First-principles data

formula; space group; system; method; result; experiment
(111) α-Ge surface; -; H-terminated 9.8 Å slab; PBEsol; surface formation energy with respect to the bulk and H2 molecules 0.287 J/m²; -
(10-10) wurtzite InP surface; No. 186; 10.7 Å slab; HSE06@PBE; computed smallest valence-to-conduction band gap at the same k-point 1.784 eV; InP (P63mc): band gap = 1.42 eV (nanostructure, 300 K, photoluminescence)
rhombohedral Ru3IrSe8; No. 148; -; MACE-MPA-0 (machine-learned potential); bulk modulus B0 173 GPa; -
rhombohedral Zr2HfSe6; No. 148; two-dimensional (2D) nanosheet, 4L; LDA; electron affinity (EA) 5.5 eV; -
orthorhombic WIrO5; No. 38; neutral tungsten vacancy defect, supercell of 28 atoms; PBE; density of states within about 0.4 eV of the Fermi energy 0.473 states/eV per atom; -
(100) monoclinic GaTi2SeS2 surface; No. 5; 7.1 Å slab; PBE; density of states within about 0.2 eV of the Fermi energy 0.646 states/eV per atom; -
(11-20) rhombohedral ZnHgMg2Te4 surface; No. 160; 11.4 Å slab; PBE; electron affinity (EA) 4.0 eV; -
GaAlSb2; R3m; (11-20) surface, 13.2 Å film; PBE; electron affinity (EA) 4.0 eV; -